DFT results

r2SCAN+rVV10 run on BaPdCl4 (I4/mcm, no. 140) finished: atomic volume = 27.7 A^3/atom; vs experiment: BaPdCl4 (Pbcn): volume = 27.02 Å³/atom (diffraction)
r²SCAN run on pyrite-type PtAs2 finished: volumetric mass density = 10.56 g/cm^3, E_hull (compound itself excluded from the hull) = -328 meV/atom, atomisation energy per atom = 4.40 eV atom⁻¹; vs experiment: density = 10.6 g/cm³ (sperrylite, natural mineral)
HSE06 run on Y6NiCl10 (P-1) finished: calculated min. direct gap = 0.95 eV
r²SCAN run on ScZrCr4 (P-3m1, no. 164) finished: largest site-resolved magnetic moment = 3.01 μ_B, μ0M = 0.00 T, absolute value of the spin polarization at EF = 0.0 %, energy by which FM order is favored over the best competing order = -235 meV per magnetic atom